Calculated properties

compound & space group & case & experimental value & theory & result \\
\hline
BaGa2Al4 & Cmmm & - & - & DFT-PBEsol & density of states within about 0.2 eV of the Fermi energy 0.326 states/eV per atom \\
BaSe3 & Cmcm & - & BaSe3 (P-421m): thermal conductivity = 1.07 W/(m K) (polycrystal, 295 K, total thermal conductivity of a semiconductor) & DFT-r2SCAN & lowest optical phonon frequency at Γ (imaginary shown as negative) 46.67 cm-1; average κ$_{L}$ at 300 K 0.702 W m-1 K-1; mean κ$_{lat}$ of the monoisotopic crystal at T = 300 K 0.703 W m-1 K-1 \\
ordered MgBr$_{0.5}$I$_{1.5}$ & Pm & - & - & DFT (LDA) & heat of formation -1.51 eV/atom \\
BeCd$_{3}$S$_{2}$Se$_{2}$ & R3m & -0.5% equibiaxial strain in (10$\bar{1}$0) & - & BEEF-vdW & strain energy E$_{s}$ 0.402 meV/atom; avg. in-plane stress (+ = tension) -0.399 GPa \\
La3CuSnSe7 & P63 & -2.4% biaxial strain in the (0001) plane & - & DFT-r2SCAN & V/N 26.6 Å³ per atom \\
RuCo$_{2}$NiSi$_{8}$ & P4/mmm & +1% equibiaxial strain in (001) & - & DFT (LDA) & calculated energy band gap 0.00 eV \\
Si3Sb4 & Fd-3m & - & - & DFT-PBEsol & density of states within about 0.4 eV of the Fermi energy 0.598 states/eV per atom \\
B3 ZnO & - & [001] axis strained uniaxially by +3% & unstrained ZnO (P63mc): volume = 11.90 Å³/atom (298 K, diffraction) & DFT-PBEsol & V/N 11.8 Å³ per atom \\